Calculated properties

At the r2SCAN+rVV10 level, tetragonal AsIrSr (P4/nmm) shows a calculated density of 8.12 g/cm^3, an E_compound − E_competing phases of 181 meV per atom, an energy of cohesion of 4.90 eV/atom and a total DOS at the Fermi energy of 0.36 per eV per atom.
According to r²SCAN, In2Ta4O11 (R-3c) has a calculated density of 8.75 g/cm^3, an E_compound − E_competing phases of 50 meV per atom and an energy of cohesion of 6.68 eV/atom.
According to r²SCAN, the (0001) surface of Ti5In3 (P63/mcm) has a surface energy γ of 1.4 J/m^2.
At the r²SCAN level, the (001) surface of Y2Si2O7 (P21/m) shows a surface energy γ of 1.1 J/m^2.
At the HSE06 level, tetragonal Sb2Zn (P41212) shows a theoretical minimum direct band gap of 1.36 eV, a calculated density of 5.43 g/cm^3 and an E_compound − E_competing phases of 7 meV per atom.
At the r²SCAN level, monoclinic Br4CsSc (P21/c) (temperature: 300) shows a lattice contribution to the thermal conductivity at 300 K, maximized over direction (Boltzmann equation, r2SCAN functional) of 0.44 W/m·K, a κ_L (avg., isotopically pure, 300 K, r2SCAN-BTE) of 0.28 W/m·K, a Γ_4ph/Γ_total of heat-carrying phonons at 300 K (r2SCAN, BTE) of 21.3 %, a MFP below which phonons contribute 50% of κ_lat at 300 K (r²SCAN, BTE) of 2.4 nm, a κ_ph,a (300 K, r2SCAN BTE) of 0.21 W/m·K and a phonon thermal conductivity along b at 300 K from r²SCAN Boltzmann transport calculations of 0.44 W/m·K.
At the r²SCAN level, a (10-13)-oriented hexagonal CSY2 surface (P63/mmc) (remark: may be polar) shows a surface energy γ of 1.5 J/m^2.
According to HSE06, Hf4Nb2O13 (Ima2) has a theoretical minimum direct band gap of 3.53 eV.
According to r2SCAN+rVV10, tetragonal As4SiSnZn2 (I-42m) has an E_compound − E_competing phases of 13 meV per atom.
At the rev-vdW-DF2 level, hexagonal GeSb2Te4 shows a net magnetic moment μ of 0.0 Bohr magnetons per atom.
At the strained cells' levels (r2SCAN, without spin-orbit coupling) level, tetragonal In2SiTe (I-42d) (temperature: 300, bands: hse06, carriers: electrons, doping: 19) shows a deformation potential Ξ of the conduction band of 6.4 eV.
At the GGA-PBEsol level, a (211)-oriented tetragonal Ga2HfMg surface (P4/mmm) shows an electron work function of 3.9 eV.
At the PBE0 level, cubic Al5Lu3O12 (Ia-3d) shows a cell volume per atom of 11 A^3/atom.
According to r2SCAN+rVV10, cubic SZn (non-spin-polarized) has a cell volume per atom of 19 A^3/atom. In the lab, SZn (F-43m) shows a volume of 19.78 Å³/atom (diffraction).
At the r2SCANh level, tetragonal PtSiZn2 (I41/amd) shows a net magnetic moment μ of 0.0 Bohr magnetons per atom.
At the vdW-DF-cx level, Y3In2Te6 (R-3m) shows a formation energy of -1.0 eV/atom.
According to a photodiode's simulation (drift-diffusion, with HSE06's gap and AMSET on r2SCAN's bands), tetragonal As2Ga3In3P4 (I-42d) (wavelength: 670, thickness: 2000, diameter: 20, bias: 3, gap: HSE06, bands: semilocal) has a bandwidth (BW) as a photodiode of 37.89 GHz, a quantum efficiency under 670 nm illumination of 100 %, an efficiency-bandwidth product of 37.77 GHz and a saturation photocurrent per unit area of 4570.2 A/cm².
According to HSE06, triclinic As2O2S (P1) has a theoretical minimum direct band gap of 3.50 eV.
According to r2SCAN+rVV10, a (11-20)-oriented rhombohedral BiLa3O2Se surface (R3m) has a surface energy γ of 0.8 J/m^2.
At the r2SCAN+D4 level, HfO(SeO3) (Pnma) shows a bulk elastic modulus of 71 GPa.
At the r²SCAN level, cubic K2O6PbU (Fm-3m) (temperature: 300) shows a lattice thermal conductivity κ_L in the c direction at 300 K from the phonon BTE with the r2SCAN functional of 4.12 W/m·K.
According to r2SCAN+rVV10, monoclinic AsCF7O (Cm) has a cell volume per atom of 13 A^3/atom.
At the r2SCAN+rVV10 level, triclinic CCl6FGa (P-1) shows a net magnetic moment μ of 0.0 Bohr magnetons per atom.
At the DD-r2SCANH level, Mg3BeS4 (I-42m) shows a theoretical band gap of 5.5 eV.
At the r²SCAN level, monoclinic NbO6TiV (Pc) (remark: the magnetic order is undecided) shows a net magnetic moment μ of 0.2 Bohr magnetons per atom.
At the r2SCAN, with independent particles level, tetragonal AuHfTa (P4/nmm) shows an extinction coefficient k of the film at 248 nm of 2.50 and a refractive index n of the film at 248 nm of 2.48.
At the the Bethe-Salpeter equation for an X-ray absorption spectrum (on r2SCAN's bands) level, rhombohedral F3N (R3m) shows a BSE absorption cross-section at the first F K-edge peak of 4.79 Mb.
At the r2SCAN+U level, Mg2W3O8 (R3m) shows a bulk elastic modulus of 155 GPa.
At the r²SCAN level, rhombohedral Al4Be20Co4RuSi (R3m) shows a cell volume per atom of 9 A^3/atom.
According to r²SCAN, monoclinic GeHfS4 (C2/m) has a shear modulus of 13 GPa and a modulus of elasticity of 32 GPa.
According to r2SCAN+U, tetragonal MnO6Pb2Ti (I4mm) has a formation energy of -2.1 eV/atom.
At the GGA-PBEsol level, orthorhombic Bi2Na (Cmmm) shows an ω_log of 5.3 meV, an intrinsic London penetration depth of 51 nm, a coherence length ξ of the defect-free superconductor of 190 nm, a superconducting gap variation over the Fermi surface of 38 % and a λ_ep⟨(ħω)²⟩ of 35 meV².